## MgCdTe2 (space group I-42d)
revPBE+D3(BJ) results
average volume per atom: 33.0 Å^3/atom

## Hf2GeSiO8 (space group Cmm2, orthorhombic)
SevenNet-l3i5 (machine-learned potential) results
average volume per atom: 10.7 Å^3/atom

## Ti2S3Se (space group P3m1), at 1 GPa
PBE+D3(BJ) results
average volume per atom: 18.7 Å^3/atom

## PbHgNa2Li4 (space group P4/mmm, tetragonal)
DFT-PBEsol results
average volume per atom: 20.7 Å^3/atom

## Mg2SSe (space group Cm)
DFT-PBE results
average volume per atom: 25.4 Å^3/atom

## SnZrBa2O6 (space group P4/mmm, tetragonal), +1% [100] uniaxial strain
DFT-PBEsol results
average volume per atom: 14.4 Å^3/atom

## CoRuNb (space group Imma, orthorhombic)
DFT-PBEsol results
average volume per atom: 13.7 Å^3/atom

## Ti4ZrN5 (space group Immm, orthorhombic), external pressure of 3 GPa
AM05 results
average volume per atom: 9.8 Å^3/atom

## Ti2AlAuO6 (space group Pmm2, orthorhombic), external pressure of 10 GPa
DFT-PBEsol results
average volume per atom: 10.7 Å^3/atom

## h-BN, -1.6% [0001] uniaxial strain
rev-vdW-DF2 results
average volume per atom: 8.8 Å^3/atom
observed: unstrained BN (P63/mmc): volume = 9.04 Å³/atom (diffraction)

## Ti2PtPdSi4 (space group Pm), at 10 GPa
DFT-r2SCAN results
average volume per atom: 13.9 Å^3/atom

## BiSbSeTe2 (space group C2/m, monoclinic), (100) plane strained biaxially by -0.8%
PET-OMAD-S+D3(BJ) (machine-learned potential) results
average volume per atom: 28.7 Å^3/atom

## rocksalt TaC
DFT-PBEsol results
average volume per atom: 11.0 Å^3/atom
observed: volume = 11.04 Å³/atom (diffraction)

## GaNaK2As2 (space group Ibam, orthorhombic), (001) plane strained biaxially by -3%
DFT-PBEsol results
average volume per atom: 25.8 Å^3/atom
observed: unstrained GaNaK2As2 (Ibam): volume = 27.31 Å³/atom (diffraction)

## NiFe7 (space group P-6m2, hexagonal), -1% [0001] uniaxial strain
PET-OMat-S (machine-learned potential) results
average volume per atom: 10.3 Å^3/atom

## Nb2S3Se (space group P3m1, trigonal), (0001) plane strained biaxially by +1%
PBE+D3(BJ) results
average volume per atom: 19.6 Å^3/atom

## SnHfS2Se2 (space group Pm, monoclinic)
PET-OMAD-S+D3(BJ) (machine-learned potential) results
average volume per atom: 22.2 Å^3/atom

## BiGaFe3 (space group R-3m, rhombohedral), (0001) plane strained biaxially by +1.6%
DFT-PBE results
average volume per atom: 15.8 Å^3/atom

## hexagonal AlPdY (space group P-62m, hexagonal), (11-20) plane strained biaxially by -2%
PET-OMAD-S (machine-learned potential) results
average volume per atom: 19.1 Å^3/atom

## Ag2CuAl (space group P3m1), +0.8% uniaxial strain along [11-20]
DFT-PBEsol results
average volume per atom: 15.1 Å^3/atom

## wurtzite BeO, -1.6% [0001] uniaxial strain
PET-OMAD-S+D3(BJ) (machine-learned potential) results
average volume per atom: 6.7 Å^3/atom
observed: unstrained BeO (P63mc): volume = 6.90 Å³/atom (diffraction)

## Ti2TaBa3O9 (space group P4/mmm, tetragonal), +1.5% [110] uniaxial strain
MACE-MPA-0 (machine-learned potential) results
average volume per atom: 13.7 Å^3/atom

## InTe3 (space group R3m, rhombohedral)
PET-MAD-S 1.6 (machine-learned potential) results
average volume per atom: 31.8 Å^3/atom

## cubic CdTe
DFT-PBE results
average volume per atom: 35.9 Å^3/atom
observed: volume = 34.01 Å³/atom (diffraction)

## In5CuO8 (space group F-43m, cubic), +1.5% [001] uniaxial strain
DFT-PBE results
average volume per atom: 13.8 Å^3/atom

## willemite-II Si3N4
BLYP results
average volume per atom: 10.1 Å^3/atom
observed: Si3N4 (P63/m): volume = 10.40 Å³/atom (295 K, diffraction)

## FeB-type TiSi, (001) plane strained biaxially by +0.75%
PET-MAD-S 1.6 (machine-learned potential) results
average volume per atom: 15.0 Å^3/atom

## Al2In2ScN5 (space group R3m, rhombohedral)
SevenNet-l3i5 (machine-learned potential) results
average volume per atom: 13.5 Å^3/atom

## K6NBr3 (space group Fm-3m, cubic)
PET-MAD-S 1.6 (machine-learned potential) results
average volume per atom: 38.4 Å^3/atom

## TaLuO4 (space group P-4m2, tetragonal), external pressure of 5 GPa
PET-OMAD-S (machine-learned potential) results
average volume per atom: 10.6 Å^3/atom
observed: TaLuO4 (P2/c) at ambient pressure: volume = 11.92 Å³/atom (diffraction)

## Sn2MoS2Se4 (space group P-3m1, trigonal), external pressure of 4.5 GPa
rev-vdW-DF2 results
average volume per atom: 21.0 Å^3/atom

## VO2(R), ferromagnetic (101) planes stacked antiferromagnetically
DFT-PBEsol results
average volume per atom: 9.6 Å^3/atom
observed: VO2 (P42/mnm): volume = 9.77 Å³/atom (diffraction)